DFT results

Formula  Symmetry  Method  ΔE_f [eV per atom]  observed
orthorhombic MoTcP2  Pmm2  r2SCAN  -0.61  -
trigonal Bi2MnO6  P312  r2SCAN  -1.38  -
TiTa2AgZnSn2Ge  Pbcm  r2SCAN  -0.20  -
orthorhombic MgFeSb4O12  Cmmm  r2SCAN+U  -1.87  -
orthorhombic Rh2Se3  Pbcn  r2SCAN+rVV10  -0.52  -
monoclinic YAgTa2Te6  Cm  r2SCAN+rVV10  -0.56  -
orthorhombic Fe7Co2Be3  Immm  r2SCAN  -0.03  -
SiSe2  Cmce  r2SCAN+rVV10  -0.50  SiSe2 (Ibam): formation enthalpy = -180 kJ/mol, or -0.61 eV/atom (298 K, thermochemical tables)